Simulation summary

As measured, GaN (P63mc) has a volume of 11.52 Å³/atom (diffraction). When wurtzite gallium(III) nitride is calculated with DFT (LDA), the atomic volume is 11.5 Å³/atom.

When monoclinic aluminium niobate (+0.5% uniaxial strain along [100]) is calculated with PET-OMat-S+D3(BJ) (machine-learned potential), the atomic volume is 12.1 Å³/atom.

Measurements on GaAs (F-43m) find a volume of 22.59 Å³/atom (diffraction). When wurtzite GaAs in P63mc is calculated with PBE+D3(BJ), the atomic volume is 23.1 Å³/atom.

We ran DFT (r2SCAN) on Zr2TiPdSi4 in Pm and found that its atomic volume is 16.8 Å³/atom.